Computed values

r2SCAN meta-GGA run on Mo2AlN in P63/mmc, +2% biaxial strain in the (11-20) plane finished: lattice constant a = 2.864 Å, lattice constant c = 14.96 Å, density = 7.421 g/cm³, mean distance to the nearest neighbour = 2.315 Å, shortest distance from N to its first shell of neighbours = 2.158 Å, longest distance from N to its first shell of neighbours = 2.186 Å
HSE06 hybrid DFT run on GeSnO3 in R3m (remark: doubtful: two programs disagree under PBEsol) finished: lattice constant a = 5.705 Å, lattice constant c = 7.253 Å, mean distance from the Sn site to its 6 nearest neighbours = 2.081 Å
rev-vdW-DF2 run on ordered SnS1.5Te0.5 in P3m1, -3% uniaxial strain along [1-100] finished: lattice constant a = 3.699 Å, lattice constant c = 12.37 Å, density = 5.113 g/cm³, mean distance to the nearest neighbour = 2.646 Å, shortest distance from Te to its first shell of neighbours = 2.951 Å, longest distance from Te to its first shell of neighbours = 2.957 Å
r2SCAN meta-GGA run on Ta2TiSi3C6 in P3m1 finished: lattice constant a = 3.209 Å, lattice constant c = 16.23 Å, density = 6.494 g/cm³, mean distance to the nearest neighbour = 1.956 Å
r2SCAN meta-GGA run on WMoIrCu in Pmm2, at 10 GPa finished: lattice constant a = 2.700 Å, lattice constant b = 4.331 Å, lattice constant c = 4.754 Å, density = 16.00 g/cm³, mean distance to the nearest neighbour = 2.663 Å, shortest distance from Ir to its first shell of neighbours = 2.650 Å
DFT (PBEsol) run on Mn3AlB4 in Pmmm finished: lattice constant a = 2.796 Å, lattice constant b = 2.917 Å, lattice constant c = 8.104 Å, density = 5.905 g/cm³, mean distance to the nearest neighbour = 1.952 Å
r2SCAN meta-GGA run on Al8AsP3Sb4 in C2 finished: lattice constant a = 8.280 Å, lattice constant b = 11.62 Å, lattice constant c = 8.285 Å, density = 3.628 g/cm³, mean distance to the nearest neighbour = 2.463 Å, β of the conventional cell = 90.00 °
r2SCAN meta-GGA run on LaSiO in R-3m finished: lattice constant a = 3.968 Å, lattice constant c = 26.71 Å, density = 5.006 g/cm³, mean distance to the nearest neighbour = 2.410 Å
HSE06+D3 run on CHF3 in P63, at 3 GPa finished: lattice constant a = 4.915 Å, lattice constant c = 4.794 Å, density = 2.318 g/cm³, mean distance to the nearest neighbour = 1.237 Å, mean distance from the F site to its first shell of neighbours = 1.340 Å
HSE06+D3 run on C4H3N3 in Pc, +4.5% uniaxial strain along [001] finished: lattice constant a = 5.572 Å, lattice constant c = 10.60 Å, density = 1.399 g/cm³, mean distance to the nearest neighbour = 1.136 Å, shortest distance from H to its first shell of neighbours = 1.022 Å, longest distance from H to its first shell of neighbours = 1.078 Å; vs measured: C4H3N3 (Pc): a = 5.723, b = 3.696, c = 10.244 Å (158 K, on the paper's own axes)
HSE06 hybrid DFT run on CaLa2SnO6 in R-3 finished: lattice constant a = 5.957 Å, lattice constant c = 14.21 Å, density = 6.074 g/cm³, mean distance to the nearest neighbour = 2.148 Å
r2SCAN+D3(BJ) run on AgC4N3 in Ima2 finished: lattice constant a = 7.843 Å, lattice constant b = 9.508 Å, lattice constant c = 6.384 Å, density = 2.762 g/cm³, mean distance to the nearest neighbour = 1.312 Å, shortest distance from Ag to its first shell of neighbours = 2.108 Å; vs measured: a = 8.008, b = 10.072, c = 6.228 Å (single crystal, 250 K, single-crystal X-ray diffraction, on the paper's own axes)
DFT (PBEsol) run on Ta2V4FeIr in Pm finished: lattice constant a = 4.822 Å, lattice constant b = 4.780 Å, lattice constant c = 4.847 Å, density = 12.09 g/cm³, mean distance to the nearest neighbour = 2.447 Å, β of the conventional cell = 90.11 °
DFT (PBEsol) run on Fe2CoPt2Ni3 in Pmmm, -0.75% uniaxial strain along [100] finished: lattice constant a = 3.575 Å, lattice constant b = 3.673 Å, lattice constant c = 7.253 Å, density = 12.85 g/cm³, mean distance to the nearest neighbour = 2.543 Å, shortest distance from Pt to its first shell of neighbours = 2.544 Å
r2SCAN meta-GGA run on Ga5N2PAs2 in R3m finished: lattice constant a = 3.662 Å, lattice constant c = 45.13 Å, density = 5.298 g/cm³, mean distance to the nearest neighbour = 2.160 Å, shortest distance from P to its first shell of neighbours = 2.298 Å, longest distance from P to its first shell of neighbours = 2.319 Å
DFT (PBEsol) run on orthorhombic MnCoSi in Pnma, +3% biaxial strain in the (001) plane finished: lattice constant a = 5.787 Å, lattice constant b = 3.723 Å, lattice constant c = 6.652 Å, density = 6.580 g/cm³, mean distance to the nearest neighbour = 2.317 Å, shortest distance from Si to its first shell of neighbours = 2.232 Å; vs measured: MnCoSi (Pnma): a = 5.819, b = 3.691, c = 6.853 Å (diffraction, on the paper's own axes)